Calculated properties

With PBE, we obtain for a freestanding sheet of ordered MoSe<sub>1.5</sub>Te<sub>0.5</sub> [Pmc2<sub>1</sub>] (2-layer-thick film) (remark: doubtful) an electron affinity (EA) of 3.61 eV. With PBEsol, we obtain for the (010) surface of Ga2AlPAs2 [Imm2] (6.0 Å film) an electron affinity (EA) of 4.95 eV. With PBEsol, we obtain for the (001) facet of ordered Hf<sub>0.5</sub>Zr<sub>0.5</sub>O<sub>2</sub> [P2<sub>1</sub>/c] (8.0 Å slab) an electron affinity (EA) of 3.02 eV. With PBEsol, we obtain for the (100) facet of yttrium aluminum nitride YAl<sub>3</sub>N<sub>4</sub> [C2/m] (19.8 Å slab) an electron affinity (EA) of 2.57 eV. Measurements on WS2 (R3m) find an electron affinity of 3.62 eV (film, 1 layer, inverse photoemission with UPS). With LDA, we obtain for a sheet of WS2 [P63/mmc] (2 layers) an electron affinity (EA) of 4.16 eV. With PBEsol, we obtain for the (11-20) facet of In<sub>3</sub>NP<sub>2</sub> [P3m1] (7.9 Å slab) an electron affinity (EA) of 4.51 eV. With PBE, we obtain for the (100) facet of Al<sub>3</sub>As<sub>2</sub>Bi [I-4m2] (4.2 Å slab) an electron affinity (EA) of 3.55 eV. With PBEsol, we obtain for the (101) facet of Nd<sub>2</sub>O<sub>2</sub>Te [I4/mmm] (3.8 Å slab) an electron affinity (EA) of 2.98 eV. With PBE0@PBE, we obtain for a freestanding sheet of HfSSe [R3m] (4-layer-thick film) (remark: doubtful) an electron affinity (EA) of 5.56 eV. With PBE+D3(BJ), we obtain for an ultrathin sheet of aluminum chloride [#12] (3 layers) an electron affinity (EA) of 2.55 eV. Calculations on a sheet of ReAg2Cl6 [R-3] (1 layer) with rev-vdW-DF2 yield an electron affinity (EA) of 5.73 eV. Calculations on the (11-20) surface of Cd2SeTe [P3m1] (4.5 Å film) with MS2 yield an electron affinity (EA) of 3.48 eV. With PBEsol, we obtain for the (111) facet of cubic BaCl<sub>2</sub> [Fm-3m] (8.4 Å slab) an electron affinity (EA) of 1.65 eV. Calculations on the (001) facet of beta-GaAlO<sub>3</sub> (16.7 Å slab) with PBEsol yield an electron affinity (EA) of 4.78 eV. With HSE06@PBE, we obtain for a freestanding sheet of PdSeO<sub>3</sub> [P2<sub>1</sub>/m] (1-layer) an electron affinity (EA) of 3.75 eV. With LDA, we obtain for the (100) surface of orthorhombic MgGeN2 [Pna21] (5.6 Å film) an electron affinity (EA) of 3.63 eV.